Computed values

Within PBE, YAl3O6 (R3) (remark: doubtful) is found to have a hole mass (harmonic mean over directions) of 1.070 m_e.
Within LAK, monoclinic In3AlP4 (Pm, #6) is found to have a hole mass (harmonic mean over directions) of 0.314 m_e.
Within PBE, orthorhombic CsPbBr3 (Pnma) (+1% uniaxial strain along [100]) is found to have a hole mass (harmonic mean over directions) of 1.592 m_e. Experiment gives unstrained CsPbBr3 (Pnma) a hole mass of 0.26 m_e (angle-resolved photoelectron spectroscopy).
Within LDA, orthorhombic tungstyl chloride (WO2Cl2) (Pmc21, #26) (uniaxial [100] strain of -3%, laterally clamped) (remark: doubtful) is found to have a hole mass (harmonic mean over directions) of 1.563 m_e.
triclinic Be4I5Br3 (P1, #1) was studied in r2SCAN+D3(BJ), where its hole mass (harmonic mean over directions) equals 2.925 m_e.
rhombohedral Y2ZnP2Br2 (R3m, #160) (in the unit cell of Y2CdP2Br2) was studied in r2SCAN (remark: doubtful), where its hole mass (harmonic mean over directions) equals 8.953 m_e.
Within PBE+D3(BJ), rhombohedral MoSTe (R3m, #160) (under an applied pressure of 2 GPa) (remark: doubtful: the gap is so narrow that the bands may be inverted) is found to have a hole mass (harmonic mean over directions) of 0.771 m_e.
AgAlSSe (Cc) (+1.5% biaxial strain in the (010) plane) was studied in PBEsol+D3(BJ), where its hole mass (harmonic mean over directions) equals 0.499 m_e.
Within SCAN, orthorhombic Bi2PbZrO6 (Pmm2, #25) (remark: doubtful) is found to have a hole mass (harmonic mean over directions) of 1.170 m_e.
Within GFN1-xTB (tight binding), a nanosheet of moly disulfide (MoS2) (uniaxial strain of -1.5% parallel to the shortest primitive vector) is found to have a hole mass (harmonic mean over directions) of 1.184 m_e, an energy relative to the unstrained cell of 1.782 meV/atom and a uniaxial stress, positive in tension of -1.248 N/m.
Within PBE, tetragonal CsPbClBr2 (P4/mmm, #123) (-4.5% uniaxial deformation along [100]) is found to have a hole mass (harmonic mean over directions) of 0.158 m_e, an energy relative to the unstrained cell of 13.84 meV/atom and a uniaxial stress, positive in tension of -2.544 GPa.
rutile TiO2 (P42/mnm) was studied in PW91, where its hole mass (harmonic mean over directions) equals 3.393 m_e. When TiO2 (anatase, I41/amd) is measured, the hole mass is 0.8 m_e (298 K).
trigonal Sn2PtS5Se (P3m1, #156) (uniaxial [0001] strain of +1%, laterally clamped) was studied in PBE+D3(BJ) (remark: doubtful), where its hole mass (harmonic mean over directions) equals 1.199 m_e.
Within LDA, orthorhombic HPbOCl (Pnma, #62) (+2.25% shear deformation between [001] and [010]) (remark: doubtful) is found to have a hole mass (harmonic mean over directions) of 1.348 m_e.
Within PBEsol, SiO2 (C2) (+1.5% biaxial strain in the (001) plane) (remark: doubtful) is found to have a hole mass (harmonic mean over directions) of 4.589 m_e.
Within AM05, rhombohedral K2ClBr (R-3m, #166) is found to have a hole mass (harmonic mean over directions) of 1.792 m_e.
Within TPSS, In8SnSiO16 (P-1) (at 6 GPa) (remark: doubtful) is found to have a hole mass (harmonic mean over directions) of 8.143 m_e.
rock-salt barium monosulfide (under biaxial strain of +1% in the (001) plane) was studied in PBE, where its hole mass (harmonic mean over directions) equals 0.593 m_e.
Within PBE, monoclinic HgIn2As2Br2 (C2, #5) (+1.12% shear deformation between [001] and [010]) (remark: doubtful) is found to have a hole mass (harmonic mean over directions) of 1.121 m_e.
Within PW91, monoclinic Ga2AlAs3 (Cm, #8) (-1% uniaxial deformation along [100]) is found to have a hole mass (harmonic mean over directions) of 0.099 m_e.
Within r2SCAN+D4, orthorhombic Ga3AlAs3P (Amm2, #38) is found to have a hole mass (harmonic mean over directions) of 0.190 m_e.
cubic Pb2SnTiO6 (Fm-3m, #225) was studied in r2SCAN+SOC, where its hole mass (harmonic mean over directions) equals 0.551 m_e.
Within PBE, trigonal Ce2SnO6 (P-3m1, #164) (remark: doubtful) is found to have a hole mass (harmonic mean over directions) of 2.046 m_e.
hexagonal PbZnSe2 (P63mc, #186) was studied in PBE, where its hole mass (harmonic mean over directions) equals 0.759 m_e.
orthorhombic Ca3Sn2O7 (Cmcm, #63) was studied in mBJ, where its hole mass (harmonic mean over directions) equals 2.529 m_e.
Within PBEsol, Cd7MgSe8 (P3m1) is found to have a hole mass (harmonic mean over directions) of 0.219 m_e.
monoclinic SiGe5N8 (Pm, #6) ((001) plane strained biaxially by +1.5%, remaining dimensions unchanged) was studied in vdW-DF2 (remark: doubtful), where its hole mass (harmonic mean over directions) equals 1.951 m_e.
monoclinic Mg3Zn5O8 (Cm, #8) (under biaxial strain of -0.75% in the (100) plane) was studied in PBEsol, where its hole mass (harmonic mean over directions) equals 0.713 m_e, its energy relative to the unstrained cell equals 0.947 meV/atom and its mean in-plane stress, positive in tension equals -1.565 GPa.
cubic perovskite barium metatitanate (uniaxial [110] strain of +1%, laterally clamped) was studied in vdW-DF-cx (remark: doubtful), where its hole mass (harmonic mean over directions) equals 1.118 m_e.
orthorhombic Ba2ZrTiO6 (Pmm2, #25) (+1.5% uniaxial deformation along [001]) was studied in r2SCAN (remark: doubtful), where its hole mass (harmonic mean over directions) equals 1.366 m_e.
monoclinic hafnium(IV) oxide (P21/c, #14) (under biaxial strain of -0.75% in the (001) plane) was studied in PBE (remark: doubtful), where its hole mass (harmonic mean over directions) equals 2.598 m_e.
rhombohedral Li2NbPO6 (R3, #146) was studied in PBE (remark: doubtful), where its hole mass (harmonic mean over directions) equals 3.056 m_e.